[DFT (PBEsol)] NaCl-type neptunium monosulfide, +2.4% biaxial strain in the (001) plane, other dimensions held (remark: without LO-TO splitting): highest optical phonon frequency at Γ = 311 cm^-1
[PET-OMat-S (machine-learned potential)] La5Cd2Sn (space group I4/mcm) (remark: without LO-TO splitting): highest optical phonon frequency at Γ = 127 cm^-1
[SevenNet-0 (machine-learned potential)] Hf2NaCl6 (space group P-31m) (remark: without LO-TO splitting): highest optical phonon frequency at Γ = 265 cm^-1
[DFT (PBEsol)] GaRhLi2 (space group F-43m), -1.2% biaxial strain in the (001) plane (remark: without LO-TO splitting): highest optical phonon frequency at Γ = 448 cm^-1
[DFT (PBEsol)] AlHf2C MAX phase (remark: without LO-TO splitting): highest optical phonon frequency at Γ = 613 cm^-1
[PET-MAD-S 1.6+D3(BJ) (machine-learned potential)] C4H12P10S8 (space group P-1), at 2 GPa (remark: doubtful: it relaxed to a cell whose proportions differ from the given one's by over 8%; without LO-TO splitting): highest optical phonon frequency at Γ = 2690 cm^-1
[EAM (force field)] Ta6W (space group I4/mmm) (remark: without LO-TO splitting): highest optical phonon frequency at Γ = 153 cm^-1
[DFT (PBEsol)] LuTlTe2 (space group P63/mmc) (remark: without LO-TO splitting): highest optical phonon frequency at Γ = 157 cm^-1
[PET-OMat-S (machine-learned potential)] Sn2FeNb6 (space group P-62m) (remark: without LO-TO splitting): highest optical phonon frequency at Γ = 233 cm^-1
[DFT (PBEsol)] SrKCO3F (space group P-6m2), -2% biaxial strain in the (0001) plane (remark: without LO-TO splitting): highest optical phonon frequency at Γ = 1444 cm^-1
[MACE-MPA-0 (machine-learned potential)] Fe2UP2 (space group P4/nmm), +1.5% biaxial strain in the (001) plane (remark: without LO-TO splitting): highest optical phonon frequency at Γ = 360 cm^-1
[DFT (PBEsol)] V7Sn (space group I4/mmm) (remark: without LO-TO splitting): highest optical phonon frequency at Γ = 297 cm^-1
[SevenNet-0 (machine-learned potential)] Pd3Pt5 (space group R-3m) (remark: without LO-TO splitting): highest optical phonon frequency at Γ = 170 cm^-1
[PET-OMAD-S (machine-learned potential)] Hg2GeTe4 (space group I-42m) (remark: without LO-TO splitting): highest optical phonon frequency at Γ = 221 cm^-1
[PET-OMat-S (machine-learned potential)] Sn2C9Si5 (space group R3m) (remark: without LO-TO splitting): highest optical phonon frequency at Γ = 1035 cm^-1
[DFT-LDA] PdSr2H4 (space group I4/mmm) (remark: without LO-TO splitting): highest optical phonon frequency at Γ = 1788 cm^-1
[rVV10] C5FeS5 (space group C2/c), at 2 GPa (remark: without LO-TO splitting): highest optical phonon frequency at Γ = 1376 cm^-1
[PET-OMat-S (machine-learned potential)] Ca3P2O8 (space group Cmce) (remark: without LO-TO splitting): highest optical phonon frequency at Γ = 1000 cm^-1; vs measured: Ca3P2O8 (R-3m): highest zone-centre phonon 1095 cm⁻¹ (powder, Raman)
[PET-OMat-S+D3(BJ) (machine-learned potential)] Al3In2AsSb4 (space group Cm) (remark: without LO-TO splitting): highest optical phonon frequency at Γ = 343 cm^-1
[MACE-MPA-0 (machine-learned potential)] Ni6WMoTi8 (space group I4/mmm) (remark: without LO-TO splitting): highest optical phonon frequency at Γ = 280 cm^-1
[DFT (PBEsol)] Ba2Cu4Sn3Bi (space group P-4m2) (remark: without LO-TO splitting): highest optical phonon frequency at Γ = 170 cm^-1
[PET-OMat-S (machine-learned potential)] Ta4Zr (space group I4/m) (remark: without LO-TO splitting): highest optical phonon frequency at Γ = 151 cm^-1
[PET-MAD-S 1.6 (machine-learned potential)] Ga3Au4Zr2 (space group C2/m) (remark: without LO-TO splitting): highest optical phonon frequency at Γ = 210 cm^-1
[DFT-LDA] BiNa2Cs (space group Fm-3m) (remark: without LO-TO splitting): highest optical phonon frequency at Γ = 128 cm^-1